Simulation summary

## orthorhombic Hg2GeO4 (Fddd, no. 70)
r2SCAN results
E_f: -1.0 eV atom⁻¹

## PrAg2Zn (Fm-3m)
r2SCAN results
E_f: -0.2 eV atom⁻¹

## SrTl3 (I4/mmm)
r2SCAN results
E_f: -0.3 eV atom⁻¹

## cubic MoTi (Fd-3m, no. 227)
PBEsol results
E_f: -0.1 eV atom⁻¹

## olivine-type ZnNa2Cl4
r²SCAN+rVV10 results
E_f: -1.8 eV atom⁻¹

## orthorhombic PaO5I (Pna2_1, no. 33)
PBEsol results
E_f: -2.0 eV atom⁻¹

## cubic AgI (F-43m, no. 216)
r²SCAN+D4 results
E_f: -0.3 eV atom⁻¹
measured: formation enthalpy = -14.91 kcal/mol (zinc blende (γ))

## orthorhombic ordered CuTe0.6Se0.4 (Pmmn, no. 59)
r²SCAN+rVV10 results
E_f: -0.1 eV atom⁻¹

## IrGe (Pnma)
r2SCAN results
E_f: -0.3 eV atom⁻¹
measured: formation enthalpy = -66.2 kJ/mol (by direct synthesis calorimetry)

## α-ThSi2-type LaSi2
r2SCAN results
E_f: -0.7 eV atom⁻¹
measured: formation enthalpy = -183 kJ/mol (298 K)

## YHSe (P-6m2)
HSE06 results
E_f: -1.6 eV atom⁻¹

## Cs3PdH3 (P4/mmm)
r²SCAN+rVV10 results
E_f: -0.3 eV atom⁻¹

## rhombohedral InLuS2 (R-3m, no. 166)
r2SCAN results
E_f: -1.6 eV atom⁻¹

## tetragonal Ti2CN (I4_1/amd, no. 141)
r2SCAN results
E_f: -1.5 eV atom⁻¹

## tetragonal Pd2TiLi (I4/mmm, no. 139)
r2SCAN results
E_f: -0.5 eV atom⁻¹

## cubic Ru2ScLu (Fm-3m, no. 225)
r2SCAN results
E_f: -0.5 eV atom⁻¹

## trigonal Y2CaPPo2 (P-3m1, no. 164)
r²SCAN+rVV10 results
E_f: -1.6 eV atom⁻¹

## Na2Zn3SiAs4 (Pm)
r2SCAN results
E_f: -0.4 eV atom⁻¹

## tetragonal ZnCaSb2 (P4/nmm, no. 129)
PBEsol results
E_f: -0.5 eV atom⁻¹

## cubic PtCaSr (F-43m, no. 216)
PBEsol results
E_f: -0.6 eV atom⁻¹

## cubic VMnTl2Cl6 (Fm-3m, no. 225)
r²SCAN+rVV10 results
E_f: -1.5 eV atom⁻¹

## tetragonal SnZn4CsSb2 (P4/mmm, no. 123)
r2SCAN results
E_f: -0.2 eV atom⁻¹

## I-type Ir2YbSi2
r2SCAN results
E_f: -1.1 eV atom⁻¹

## orthorhombic SnBrF (Pmn2_1, no. 31)
r²SCAN+rVV10 results
E_f: -1.6 eV atom⁻¹

## TiCrRe2 (Fm-3m)
PBE results
E_f: -0.2 eV atom⁻¹

## tetragonal PbBI5 (I-4, no. 82)
r²SCAN+rVV10 results
E_f: -0.3 eV atom⁻¹

## rhombohedral InSrON (R3m, no. 160)
r2SCAN results
E_f: -1.3 eV atom⁻¹

## trigonal TlCsTe (P3m1, no. 156)
r²SCAN+rVV10 results
E_f: -0.8 eV atom⁻¹

## monoclinic ReLuCaO6 (P2, no. 3)
r2SCAN results
E_f: -2.6 eV atom⁻¹

## tetragonal Tl5TmNa2 (P4/mmm, no. 123)
r2SCAN results
E_f: -0.2 eV atom⁻¹

## orthorhombic RuSbP (Pmn2_1, no. 31)
r²SCAN+rVV10 results
E_f: -0.4 eV atom⁻¹

## orthorhombic CrO3 (Ama2, no. 40)
r²SCAN+rVV10 results
E_f: -1.7 eV atom⁻¹
measured: formation enthalpy = -590.4 kJ/mol, or -1.53 eV/atom